compound  symmetry  case  method  remark  result  lab value
PbHfBa₂O₆  P4/mmm  ε_biax = +2% in the (001) plane  PBE  without LO-TO splitting  ω_max(Γ) 687 cm-1  -
MoVTaP₃  P6̄  -  PBEsol  -  cell volume per atom 14.2 A^3/atom  -
NiCo₈Mo₂Ta  Pmm2  -  MACE-MPA-0 (machine-learned potential)  -  B_0 231 GPa  -
AlGaTi₂  Cmmm  ε_biax = +0.75% in the (100) plane  PET-OMat-S (machine-learned potential)  -  cell volume per atom 16.1 A^3/atom  -
MnFe3  Pmm2  +0.8% biaxial strain in the (010) plane  PBEsol  -  cell parameter a 2.457 Å; lattice parameter b 3.842 Å; lattice constant c 4.251 Å; density ρ 9.203 g/cm^3; mean NN distance 2.385 Å; shortest Mn–neighbor distance in the first coordination shell 2.386 Å  -
VSiC₂  P3m1  -  r2SCAN  -  formation energy -0.13 eV atom⁻¹  -
Y₄Sb₂Te₃  P4̄3m  -  SCAN  doubtful: it includes the strain energy of another functional's geometry  formation energy -0.89 eV atom⁻¹  -
Rh₄RuGd₃  Cmcm  -  PBE+U  -  net magnetic moment μ 2.55 μB per atom  -
rock-salt NaBr  Fm-3m  -  GW (G₀W₀@PBE)  -  computed band gap E_g 6.66 eV  band gap = 7.7 eV (single crystal)
ZrGa₂SrO₆  R32  -  PBEsol  -  cell volume per atom 11.1 A^3/atom  -
MgBaTe₂O₇  Ama2  +3% uniaxial deformation along [100]  PBEsol  -  electron effective mass m* 1.13 m0  -
YMg₄Ca  P6̄m2  ε_biax = +0.8% in the (0001) plane  WC  -  DOS near E_F (about ±0.4 eV) 0.832 states/eV per atom; strain energy per atom 0.838 meV atom⁻¹; average in-plane normal stress (+ tensile, − compressive) 0.636 GPa  -
cubic lithium iodide  -  -  PBE  -  ε(0) 21.7  static permittivity = 16.85
hexagonal iron telluride  -  initial symmetry P63/mmc  PBEsol  -  net magnetic moment μ 0.75 μB per atom  -
BaHg2Si2Se7  Pc  -  PBEsol  -  electron effective mass m* 0.26 m0  -
NiTiSb  F-43m  -  AM05  -  min. optical phonon freq. at Γ (imag. as negative) 215.1 cm-1  -
GaCoFe₂  Fm3̄m  -  SevenNet-l3i5 (machine-learned potential)  -  cell volume per atom 12.0 A^3/atom  volume = 11.99 Å³/atom (diffraction)
Cd4TeS3  P-43m  +2.4% uniaxial strain along [111], other dimensions held  PBE  -  hole eff. mass (directional harmonic avg.) 0.232 m0  -
SmSI-type hafnium nitride chloride  -  ε_biax = +1.5% in the (0001) plane  PBE+D3(BJ)  -  out-of-plane strain ε_⊥ for the (0001) orientation -1.105 %  -
Y₃CuS₃TeSe  P6̄  -  PBE  doubtful: it includes the strain energy of another functional's geometry  formation energy -1.26 eV atom⁻¹  -
Al₂CoRu  Fm3̄m  -  PBEsol  doubtful  DOS near E_F (about ±0.2 eV) 0.537 states/eV per atom  -
MoWS₂Se₂  -  freestanding sheet, +3.2% uniaxial strain along the shortest lattice vector  rev-vdW-DF2  -  strain energy per atom 11.11 meV atom⁻¹; uniaxial stress (tension positive) 3.510 N/m  -
famatinite Cu3SbS4  I-42m  -0.75% biaxial strain in the (001) plane  MACE-MPA-0 (machine-learned potential)  -  strain energy per atom 0.407 meV atom⁻¹; average in-plane normal stress (+ tensile, − compressive) -0.436 GPa  -
La₄N₂S₃  Pnnm  -  SevenNet-l3i5 (machine-learned potential)  -  formation energy -1.97 eV atom⁻¹  -